Relaxed structures from a DFT study of As on O's site in SrBi2Ta2O9 (Cmc21)

They can include metastable forms and reference structures, such as a clean host or a free molecule. Learned potentials proposed many of the starting structures, and made any amorphous part.

A periodic cell (1 As, 16 Bi, 71 O, 8 Sr and 16 Ta atoms, charge -1), relaxed in DD-RSH-CAM with forces of up to 0.12 eV/Å left:
112
Lattice="0 0 -11.1166 0 11.1055 -5.5583 12.5713 -2.7764 0" pbc="T T T"
O 1.69 8.352 -15.46
O 10.466 8.359 -15.476
O 6.337 8.4 -15.193
O 3.882 7.249 -14.158
O 12.564 3.954 -14.138
Ta 10.472 4.184 -14.009
O 8.671 4.54 -13.986
Sr 12.533 6.917 -14.036
Ta 2.052 6.958 -14.039
Bi 5.114 4.008 -13.447
Bi 7.558 6.72 -13.444
Bi 5.043 9.506 -13.403
O 10.573 2.747 -12.705
O 1.687 2.754 -12.672
O 2.01 5.515 -12.714
O 10.909 5.538 -12.664
O 1.658 8.291 -12.673
O 10.543 8.313 -12.708
O 6.366 2.68 -12.389
O 6.329 5.404 -12.311
O 6.257 8.1 -12.31
O 3.86 9.482 -11.501
O 8.696 1.051 -11.444
O 3.897 3.853 -11.36
O 8.668 6.626 -11.428
Sr 12.546 -1.403 -11.293
O 12.566 1.595 -11.273
Ta 2.09 4.175 -11.261
Ta 2.023 9.725 -11.269
Ta 10.518 1.387 -11.241
Sr 12.557 4.156 -11.232
Ta 10.492 6.935 -11.242
O 12.527 7.111 -11.221
Bi 7.569 -1.303 -10.76
Bi 5.1 1.518 -10.682
Bi 7.57 4.335 -10.66
Bi 5.104 7.065 -10.657
O 1.978 0.028 -9.94
O 10.847 0.014 -9.891
O 1.708 2.784 -9.876
O 10.487 2.799 -9.916
O 2.043 5.582 -9.927
O 10.803 5.564 -9.889
O 1.713 8.349 -9.902
O 10.491 8.367 -9.928
O 6.449 0.093 -9.728
O 6.299 2.976 -9.643
O 6.418 5.771 -9.604
O 6.199 8.531 -9.588
O 12.489 -1.633 -8.629
O 8.624 -1.022 -8.567
O 12.546 3.982 -8.564
Ta 10.428 -1.354 -8.457
Ta 1.824 1.4 -8.487
Sr 12.53 1.476 -8.483
Ta 10.477 4.193 -8.452
O 8.646 4.533 -8.522
Sr 12.559 6.945 -8.473
Ta 2.078 6.969 -8.474
O 3.896 7.296 -8.547
As 4.311 1.334 -8.087
Bi 7.452 1.152 -7.887
Bi 5.052 9.558 -7.903
Bi 5.018 3.934 -7.836
Bi 7.584 6.783 -7.833
O 10.52 2.745 -7.152
O 1.994 5.522 -7.168
O 10.553 8.313 -7.154
O 1.742 -0.055 -7.147
O 10.899 -0.028 -7.122
O 1.57 2.76 -7.124
O 10.87 5.532 -7.104
O 1.671 8.315 -7.111
O 6.435 -0.304 -6.751
O 6.251 8.219 -6.811
O 6.376 5.528 -6.657
O 6.439 2.843 -6.624
O 8.673 0.996 -5.858
O 8.676 6.68 -5.852
O 3.856 3.847 -5.839
O 12.543 7.161 -5.751
O 3.895 9.435 -5.819
Ta 10.486 1.39 -5.683
O 12.532 1.636 -5.739
Ta 2.023 4.164 -5.699
Sr 12.557 4.163 -5.685
Ta 10.51 6.95 -5.674
Ta 2.075 9.713 -5.695
Sr 12.528 -1.425 -5.645
Bi 7.492 4.296 -5.185
Bi 7.567 -1.235 -5.087
Bi 5.093 7.062 -5.103
Bi 5.053 1.574 -5.026
O 2.047 0.031 -4.385
O 10.447 2.803 -4.362
O 2.02 5.57 -4.378
O 10.867 0.026 -4.335
O 1.669 2.797 -4.347
O 10.833 5.568 -4.334
O 6.369 0.156 -4.033
O 6.27 2.947 -3.973
O 6.272 5.63 -3.955
O 3.895 1.708 -3.072
O 8.683 -1.036 -2.976
O 0.004 1.163 -3.009
Ta 10.503 -1.368 -2.901
Ta 2.051 1.404 -2.917
Sr 12.565 1.427 -2.911
Bi 7.61 1.228 -2.32
O 2.014 -0.024 -1.607
O 10.917 -0.016 -1.559
O 6.412 -0.191 -1.31

A periodic cell (1 As, 16 Bi, 71 O, 8 Sr and 16 Ta atoms, charge +4, net moment 1 μB), relaxed in DD-RSH-CAM with forces of up to 0.11 eV/Å left:
112
Lattice="0 0 -11.1166 0 11.1055 -5.5583 12.5713 -2.7764 0" pbc="T T T"
O 1.697 8.323 -15.428
O 10.512 8.322 -15.446
O 6.311 8.407 -15.095
O 8.652 4.467 -14.259
O 3.91 7.133 -14.183
O 12.52 3.966 -14.08
Ta 10.512 4.136 -13.997
Sr 12.534 6.835 -13.991
Ta 2.073 6.936 -14.033
Bi 5.181 9.707 -13.654
Bi 5.1 4.235 -13.611
Bi 7.549 6.868 -13.533
O 10.523 2.7 -12.682
O 1.98 5.505 -12.689
O 10.508 8.245 -12.687
O 10.806 5.488 -12.647
O 1.712 8.277 -12.648
O 6.164 2.672 -12.507
O 6.383 5.478 -12.415
O 6.279 8.211 -12.401
O 3.864 3.735 -11.619
O 8.662 0.985 -11.354
Bi 4.665 1.716 -11.439
Sr 12.536 -1.416 -11.279
Ta 2.023 4.171 -11.256
O 12.549 7.103 -11.287
O 3.924 9.348 -11.277
Ta 10.484 1.347 -11.204
Sr 12.565 4.129 -11.244
O 0.033 4.302 -11.212
O 8.652 6.436 -11.23
Ta 10.534 6.908 -11.195
Ta 2.096 9.686 -11.24
Bi 4.983 7.408 -10.892
Bi 7.511 -1.162 -10.771
Bi 7.616 4.628 -10.69
O 2.171 -0.002 -9.872
O 10.854 -0.038 -9.856
O 1.889 2.707 -9.861
O 10.517 2.777 -9.907
O 2.133 5.512 -9.905
O 10.929 5.535 -9.871
O 1.771 8.291 -9.867
O 10.465 8.33 -9.9
O 5.46 2.639 -9.673
O 6.235 5.719 -9.566
O 6.167 8.561 -9.604
O 6.338 -0.044 -9.45
O 8.682 4.628 -8.605
O 0.03 1.094 -8.545
O 0.03 6.679 -8.534
Ta 10.434 -1.411 -8.43
O 8.635 -1.059 -8.441
Ta 1.847 1.343 -8.446
Sr 12.548 1.408 -8.431
Ta 10.475 4.177 -8.446
Ta 1.984 6.948 -8.433
O 3.956 7.012 -8.367
Sr 0.006 9.717 -8.445
As 4.733 1.956 -8.26
Bi 4.786 5.024 -8.123
Bi 7.739 1.002 -7.889
Bi 5.074 9.559 -7.88
Bi 7.688 6.905 -7.767
O 5.975 2.377 -7.156
O 10.486 2.718 -7.158
O 2.09 -0.054 -7.128
O 10.917 -0.091 -7.116
O 1.711 2.692 -7.088
O 2.01 5.463 -7.149
O 10.922 5.5 -7.093
O 1.708 8.287 -7.088
O 10.516 8.278 -7.132
O 6.428 -0.233 -6.776
O 6.277 5.643 -6.816
O 6.357 8.342 -6.741
O 8.679 0.944 -5.862
O 12.519 1.55 -5.758
O 8.68 6.577 -5.846
O 3.929 9.319 -5.769
Ta 10.545 1.36 -5.67
O 3.907 3.934 -5.702
Ta 2.107 4.131 -5.663
Ta 10.567 6.912 -5.657
Ta 2.106 9.695 -5.652
O 0.009 9.932 -5.702
Sr 12.542 -1.425 -5.605
Sr 0 6.882 -5.649
Bi 7.56 -1.154 -5.088
Bi 7.628 4.392 -5.063
Bi 5.015 7.161 -5.083
Bi 4.958 1.594 -4.907
O 10.498 2.751 -4.355
O 2.031 -0.019 -4.348
O 10.848 -0.023 -4.313
O 1.701 2.747 -4.32
O 1.939 5.548 -4.342
O 10.855 5.54 -4.328
O 6.257 2.995 -4.082
O 6.343 0.205 -3.957
O 6.385 5.734 -3.998
O 12.56 -1.649 -2.973
O 3.904 1.69 -2.953
Ta 10.47 -1.373 -2.871
O 8.644 -0.98 -2.911
Ta 1.998 1.378 -2.895
Sr 12.567 1.396 -2.917
Bi 7.616 1.215 -2.337
O 2.058 -0.053 -1.552
O 10.906 -0.039 -1.526
O 1.634 2.696 -1.535
O 6.307 -0.064 -1.228

A periodic cell (1 As, 16 Bi, 71 O, 8 Sr and 16 Ta atoms, charge +7), relaxed in HSE06 with forces of up to 0.13 eV/Å left:
112
Lattice="0 0 -11.1166 0 11.1055 -5.5583 12.5713 -2.7764 0" pbc="T T T"
O 10.452 8.389 -15.497
O 1.75 8.332 -15.406
O 6.218 8.577 -15.093
O 8.646 4.507 -14.157
O 0.023 6.709 -14.07
Ta 10.513 4.184 -13.966
Ta 2.055 6.909 -13.986
O 3.959 7.301 -14.007
Sr 0.031 9.667 -13.984
Bi 5.113 4.271 -13.508
Bi 7.573 6.927 -13.459
Bi 4.766 9.275 -13.457
O 10.513 2.681 -12.749
O 2.077 5.46 -12.704
O 10.417 8.231 -12.725
O 1.689 2.689 -12.616
O 10.874 5.485 -12.608
O 1.715 8.273 -12.626
O 6.184 2.683 -12.38
O 6.386 5.53 -12.328
O 6.249 8.269 -12.329
Bi 4.574 1.495 -11.645
O 8.645 1.026 -11.43
O 3.928 3.709 -11.423
O 0.01 4.354 -11.276
O 12.565 7.172 -11.298
O 3.931 9.272 -11.305
Sr 12.56 -1.415 -11.199
Ta 10.504 1.369 -11.231
Ta 2.082 4.14 -11.201
O 8.664 6.447 -11.233
Sr 0.031 6.9 -11.212
Ta 10.558 6.941 -11.204
Ta 2.089 9.682 -11.205
Bi 7.37 -1.119 -10.771
Bi 7.727 4.57 -10.678
Bi 5.058 7.136 -10.693
O 2.045 0.018 -9.905
O 10.429 2.811 -9.944
O 2.141 5.569 -9.917
O 10.95 5.572 -9.852
O 10.478 8.384 -9.947
O 10.827 0.031 -9.835
O 6.102 0.655 -9.788
O 1.727 2.766 -9.84
O 1.707 8.333 -9.837
O 6.278 5.601 -9.524
O 6.325 8.406 -9.517
O 3.934 1.702 -8.566
O 8.706 4.666 -8.604
O 12.568 -1.64 -8.461
Ta 10.457 -1.43 -8.452
O 8.626 -0.91 -8.48
Ta 10.547 4.222 -8.462
O 0.008 6.666 -8.503
O 3.983 7.204 -8.47
Ta 1.947 1.359 -8.43
As 5.56 1.377 -8.359
Sr 0.023 4.162 -8.433
Ta 2.074 6.954 -8.431
Sr 0.022 9.697 -8.398
O 6.296 2.882 -8.127
Bi 4.838 4.607 -7.991
Bi 5.003 9.432 -7.951
Bi 8.629 1.258 -7.921
Bi 7.675 6.788 -7.823
O 10.375 2.61 -7.259
O 2.083 5.472 -7.158
O 10.452 8.217 -7.18
O 2.103 -0.085 -7.146
O 10.811 -0.025 -7.116
O 5.968 0.411 -7.061
O 1.726 2.712 -7.058
O 1.716 8.275 -7.067
O 10.901 5.448 -7.032
O 6.233 5.574 -6.757
O 6.375 8.331 -6.683
O 4.016 3.907 -5.904
O 8.686 1.037 -5.846
O 8.657 6.509 -5.787
O 3.948 9.39 -5.804
O 12.564 1.589 -5.746
Ta 2.188 4.142 -5.678
O 12.549 7.144 -5.725
Sr 0.012 1.377 -5.649
Ta 10.629 1.377 -5.553
Sr 0.062 6.928 -5.626
Ta 10.539 6.896 -5.634
Ta 2.102 9.682 -5.642
Bi 5.068 7.18 -5.166
Bi 7.571 -1.208 -4.973
Bi 7.643 4.435 -5.006
Bi 4.902 1.559 -4.794
O 2.125 0.023 -4.36
O 10.514 2.859 -4.401
O 2.117 5.57 -4.36
O 10.875 0.018 -4.267
O 1.833 2.777 -4.302
O 10.879 5.585 -4.266
O 6.253 0.122 -3.999
O 6.228 2.995 -3.998
O 6.369 5.798 -3.941
O 8.609 -1.052 -3.048
O -0.001 1.133 -2.989
Ta 1.962 1.366 -2.875
Ta 10.465 -1.414 -2.845
O 3.966 1.598 -2.764
Sr 0.045 4.168 -2.827
Bi 7.596 1.327 -2.279
O 2.049 -0.065 -1.57
O 10.876 -0.094 -1.515
O 6.206 -0.035 -1.264

A periodic cell (1 As, 16 Bi, 71 O, 8 Sr and 16 Ta atoms, charge +7), relaxed in DD-RSH-CAM with forces of up to 0.17 eV/Å left:
112
Lattice="0 0 -11.1166 0 11.1055 -5.5583 12.5713 -2.7764 0" pbc="T T T"
O 10.506 8.334 -15.472
O 1.724 8.316 -15.424
O 6.143 8.631 -15.118
O 8.676 4.476 -14.164
O 0.033 6.729 -14.068
Ta 10.53 4.191 -13.954
Ta 2.029 6.912 -13.991
O 3.926 7.348 -14.032
Sr 0.032 9.675 -13.991
Bi 5.109 4.282 -13.468
Bi 7.576 6.918 -13.396
Bi 4.753 9.263 -13.444
O 10.574 2.73 -12.689
O 2.055 5.481 -12.686
O 10.494 8.275 -12.679
O 1.685 2.699 -12.639
O 10.887 5.518 -12.632
O 1.702 8.28 -12.64
O 6.142 2.665 -12.411
O 6.426 5.49 -12.327
O 6.202 8.218 -12.346
Bi 4.554 1.489 -11.677
O 8.666 1.05 -11.452
O 3.91 3.69 -11.461
O 0.025 4.321 -11.25
O 12.569 7.149 -11.281
O 3.9 9.259 -11.313
Sr 12.568 -1.417 -11.221
Ta 10.508 1.355 -11.227
Ta 2.067 4.137 -11.206
O 8.682 6.448 -11.245
Sr 0.021 6.883 -11.218
Ta 10.578 6.92 -11.179
Ta 2.063 9.673 -11.204
Bi 7.307 -1.121 -10.781
Bi 7.723 4.605 -10.63
Bi 5.027 7.176 -10.645
O 2 -0.012 -9.88
O 10.811 -0.019 -9.887
O 1.766 2.741 -9.854
O 10.465 2.764 -9.888
O 2.138 5.543 -9.902
O 10.956 5.546 -9.87
O 1.695 8.313 -9.854
O 10.512 8.346 -9.91
O 6.077 0.672 -9.834
O 6.296 5.662 -9.515
O 6.26 8.472 -9.516
O 8.736 4.718 -8.597
Ta 10.475 -1.485 -8.488
O 8.632 -1.032 -8.483
O 3.942 1.597 -8.498
Sr 0.014 4.137 -8.454
O 0.015 6.662 -8.508
O 3.955 7.248 -8.479
O 12.563 -1.585 -8.446
Ta 1.957 1.352 -8.429
As 5.591 1.405 -8.406
Ta 10.543 4.18 -8.443
Ta 2.039 6.947 -8.436
Sr 0.021 9.699 -8.42
O 6.223 2.945 -8.278
Bi 4.833 4.63 -7.965
Bi 4.949 9.395 -7.92
Bi 8.666 1.064 -7.846
Bi 7.678 6.775 -7.792
O 10.691 0.081 -7.221
O 10.391 2.707 -7.153
O 2.045 -0.076 -7.124
O 6.152 0.504 -7.134
O 1.741 2.718 -7.08
O 2.067 5.496 -7.14
O 10.939 5.479 -7.066
O 1.698 8.285 -7.085
O 10.494 8.263 -7.147
O 6.253 5.564 -6.76
O 6.328 8.33 -6.671
O 3.991 3.924 -5.935
O 8.723 1.006 -5.768
O 0 4.321 -5.786
O 8.688 6.513 -5.827
O 3.906 9.365 -5.81
Sr 0.02 1.361 -5.666
Ta 2.167 4.137 -5.687
Ta 10.566 6.866 -5.667
O 12.556 7.135 -5.741
Sr 0.058 6.908 -5.641
Ta 2.069 9.676 -5.648
Ta 10.647 1.392 -5.538
Bi 5.064 7.187 -5.135
Bi 7.625 4.457 -4.967
Bi 7.565 -1.176 -4.917
Bi 4.921 1.585 -4.779
O 2.095 -0.002 -4.341
O 10.918 -0.017 -4.304
O 1.833 2.76 -4.323
O 10.585 2.807 -4.329
O 2.083 5.546 -4.346
O 10.885 5.556 -4.295
O 6.289 0.19 -3.994
O 6.184 3.06 -4.002
O 6.409 5.854 -3.935
O 8.641 -1.048 -3.062
O 0.011 1.139 -2.986
Ta 10.497 -1.408 -2.854
Ta 1.958 1.362 -2.885
O 3.957 1.603 -2.796
Sr 0.047 4.174 -2.829
Bi 7.59 1.326 -2.25
O 10.892 -0.059 -1.55
O 2.046 -0.039 -1.549
O 6.21 -0.03 -1.269

A periodic cell (16 Bi, 72 O, 8 Sr and 16 Ta atoms), relaxed in DD-RSH-CAM with forces of up to 0.15 eV/Å left:
112
Lattice="0 0 -11.1166 0 11.1055 -5.5583 12.5713 -2.7764 0" pbc="T T T"
O 1.685 8.373 -15.455
O 10.508 8.386 -15.502
O 6.24 8.532 -15.118
O 3.899 7.316 -14.157
O 8.683 4.555 -14.147
O 0.002 6.739 -14.11
Ta 10.516 4.194 -14.024
Ta 2.066 6.971 -14.029
Sr 0.006 9.754 -14.023
Bi 5.033 3.985 -13.398
Bi 7.557 6.755 -13.394
Bi 5.046 9.542 -13.391
O 1.678 2.771 -12.673
O 10.523 2.759 -12.725
O 2.054 5.539 -12.72
O 10.9 5.543 -12.676
O 1.687 8.325 -12.676
O 10.507 8.309 -12.727
O 6.232 2.613 -12.339
O 6.349 5.387 -12.337
O 6.232 8.153 -12.341
O 8.686 1.041 -11.379
O 3.898 3.826 -11.384
O 8.685 6.57 -11.368
O 3.902 9.379 -11.372
O 0.006 4.416 -11.328
O 0.002 9.964 -11.332
Sr 0.009 1.393 -11.243
Ta 10.518 1.399 -11.243
Ta 2.066 4.175 -11.247
Sr 0.009 6.946 -11.248
Ta 10.522 6.95 -11.246
Ta 2.073 9.726 -11.249
Bi 7.546 -1.175 -10.63
Bi 5.047 1.595 -10.62
Bi 7.562 4.385 -10.62
Bi 5.049 7.151 -10.623
O 2.062 0.05 -9.94
O 10.905 0.046 -9.897
O 1.683 2.821 -9.897
O 10.52 2.833 -9.943
O 2.064 5.604 -9.937
O 10.903 5.597 -9.899
O 1.686 8.372 -9.898
O 10.517 8.381 -9.945
O 6.348 0.197 -9.571
O 6.236 2.98 -9.561
O 6.346 5.744 -9.557
O 6.244 8.525 -9.559
O 8.688 -0.966 -8.585
O 0.004 1.175 -8.557
O 3.898 1.766 -8.596
O 8.689 4.567 -8.595
O 0.006 6.734 -8.551
O 3.898 7.335 -8.583
Ta 10.515 -1.352 -8.463
Ta 2.067 1.421 -8.469
Sr 0.007 4.205 -8.464
Ta 10.522 4.201 -8.464
Ta 2.069 6.975 -8.467
Sr 0.007 9.75 -8.467
Bi 5.065 3.989 -7.861
Bi 7.572 1.198 -7.838
Bi 7.567 6.766 -7.829
Bi 5.037 9.531 -7.846
O 2.059 -0.012 -7.161
O 10.521 2.759 -7.172
O 2.055 5.538 -7.161
O 10.517 8.311 -7.171
O 10.913 -0.013 -7.114
O 1.681 2.772 -7.116
O 10.903 5.545 -7.111
O 1.679 8.324 -7.115
O 6.362 -0.165 -6.787
O 6.243 2.614 -6.777
O 6.363 5.389 -6.784
O 6.248 8.177 -6.774
O 8.691 1.026 -5.827
O 12.569 1.639 -5.767
O 3.899 3.818 -5.803
O 8.685 6.593 -5.824
O 3.898 9.377 -5.821
O -0.001 9.968 -5.768
Sr 0.012 1.389 -5.687
Ta 10.526 1.397 -5.688
Ta 2.077 4.17 -5.692
Sr 0.01 6.944 -5.686
Ta 10.522 6.954 -5.683
Ta 2.071 9.727 -5.691
Bi 5.054 1.604 -5.076
Bi 7.556 4.374 -5.061
Bi 5.044 7.152 -5.056
Bi 7.571 -1.174 -5.044
O 2.055 0.047 -4.379
O 10.512 2.829 -4.385
O 2.054 5.601 -4.38
O 10.901 0.044 -4.338
O 1.68 2.818 -4.34
O 10.895 5.598 -4.338
O 6.362 0.2 -4.006
O 6.246 2.974 -4.003
O 6.357 5.755 -4.006
O 8.688 -0.998 -3.044
O 0 1.176 -2.994
O 3.899 1.774 -3.032
Ta 10.526 -1.354 -2.906
Ta 2.072 1.425 -2.912
Sr 0.008 4.207 -2.912
Bi 7.55 1.219 -2.28
O 2.049 -0.015 -1.604
O 10.9 -0.009 -1.555
O 6.357 -0.166 -1.223
